Simulation summary

[r2SCAN+rVV10] orthorhombic Mn2VO5 (No. 62): volume = 11.9 Å³ per atom
[r2SCAN+rVV10] Pd2AuBi (P4/mmm): volume = 18.0 Å³ per atom
[r2SCAN] monoclinic Y5SnSe5 (No. 12): volume = 27.4 Å³ per atom
[r2SCAN+rVV10] tetragonal HgInGaS4 (No. 82): volume = 24.2 Å³ per atom
[r2SCAN] Ti6C5F (C2/m): volume = 10.4 Å³ per atom
[rev-vdW-DF2] rhombohedral BaCu (No. 166): volume = 34.5 Å³ per atom
[optB86b-vdW] chalcopyrite cadmium germanium diphosphide (No. 122): volume = 22.6 Å³ per atom [observed: volume = 22.15 Å³/atom (diffraction)]
[r2SCAN+rVV10] tetragonal NbIn (No. 123): volume = 19.2 Å³ per atom
[r2SCAN] monoclinic BiZrO4 (No. 13): volume = 13.7 Å³ per atom
[HSE06] monoclinic FeO (ferrous oxide) (No. 15): volume = 10.2 Å³ per atom [observed: FeO (R-3m): volume = 10.07 Å³/atom (8 K, diffraction)]
[r2SCAN+rVV10] NaCl-type scandium monobismuthide: volume = 26.8 Å³ per atom
[r2SCAN+rVV10] monoclinic CaLaMgTaO6 (No. 7): volume = 12.2 Å³ per atom